At the r2SCAN meta-GGA level, orthorhombic KTaB$_2$O$_6$ (#26) shows an average volume per atom of 13.4 Å^3/atom. According to r2SCAN meta-GGA, trigonal Li$_2$TiF$_6$ (lithium titanium fluoride) (#162) has an average volume per atom of 10.1 Å^3/atom. In the lab, Li2TiF6 (P42/mnm) shows a volume of 10.64 Å³/atom (diffraction). At the r²SCAN+rVV10 level, fergusonite LuNbO$_4$ shows an average volume per atom of 11.7 Å^3/atom. At the r²SCAN+rVV10 level, tetragonal ScTi$_2$PtN (scandium titanium platinum nitride) (#140) shows an average volume per atom of 14.3 Å^3/atom. At the r²SCAN+D4 level, LiSc(CN2)2 (C2/m) shows an average volume per atom of 11.2 Å^3/atom. At the r²SCAN+rVV10 level, α-Cs$_2$MoO$_4$ (#62) shows an average volume per atom of 22.3 Å^3/atom. In experiments on Cs2MoO4 (Pnma), the volume is 23.15 Å³/atom (diffraction). At the r²SCAN+rVV10 level, orthorhombic Ba$_2$CdSe$_3$ (barium cadmium selenide) (#62) shows an average volume per atom of 31.0 Å^3/atom. Measurements on it find a volume of 30.79 Å³/atom (diffraction). According to r²SCAN+rVV10, trigonal Eu$_2$SnCl$_6$ (europium tin chloride) (#164) has an average volume per atom of 27.2 Å^3/atom. According to r2SCAN meta-GGA, monoclinic K$_2$W$_4$O$_{13}$ (potassium tungsten oxide) (#5) has an average volume per atom of 15.4 Å^3/atom. According to r2SCAN meta-GGA, monoclinic LiCa$_2$IO$_6$ (#14) (spin-paired calculation) has an average volume per atom of 11.7 Å^3/atom. According to r2SCAN meta-GGA, CsCl-type ThTe has an average volume per atom of 28.8 Å^3/atom. In experiments on ThTe (Pm-3m), the volume is 28.02 Å³/atom (diffraction). According to r2SCAN meta-GGA, tetragonal Sr$_2$PmAlO$_5$ (strontium promethium aluminum oxide) (#99) has an average volume per atom of 13.4 Å^3/atom. According to DFT (PBEsol), rhombohedral Cu$_2$Be$_3$P (copper beryllium phosphide) (#166) has an average volume per atom of 10.0 Å^3/atom. According to DFT (PBEsol), triclinic TlWB$_3$O$_8$ (#1) has an average volume per atom of 15.0 Å^3/atom. According to r2SCAN meta-GGA, orthorhombic Sr-Au compound SrAu (#63) has an average volume per atom of 29.4 Å^3/atom. In the lab, SrAu (P21/m) shows a volume of 29.10 Å³/atom (diffraction). According to HSE06 hybrid DFT, Ba2MgB2S6 (R-3m) has an average volume per atom of 22.7 Å^3/atom. At the r²SCAN+rVV10 level, PrPd2Hg4Tl3 (Amm2) shows an average volume per atom of 22.8 Å^3/atom. At the r²SCAN+rVV10 level, tetragonal Cd$_3$Se$_2$Br$_2$ (#115) shows an average volume per atom of 30.3 Å^3/atom. At the r²SCAN+rVV10 level, rhombohedral Sn$_2$TeSe (#160) shows an average volume per atom of 31.2 Å^3/atom. At the r2SCAN meta-GGA level, Y2BeMoO7 (Cm) shows an average volume per atom of 13.7 Å^3/atom. According to r2SCAN meta-GGA, γ-VH$_2$ (spin-paired calculation) has an average volume per atom of 6.1 Å^3/atom. As measured, VH2 (Fm-3m) has a volume of 6.49 Å³/atom (diffraction). According to r2SCAN meta-GGA, monoclinic SrBeAsP (#11) has an average volume per atom of 20.0 Å^3/atom. At the r2SCAN meta-GGA level, cubic Nb-W compound NbW$_3$ (#225) shows an average volume per atom of 16.3 Å^3/atom. At the r2SCAN meta-GGA level, monoclinic Be$_2$Sb$_2$O$_5$ (#15) shows an average volume per atom of 11.8 Å^3/atom.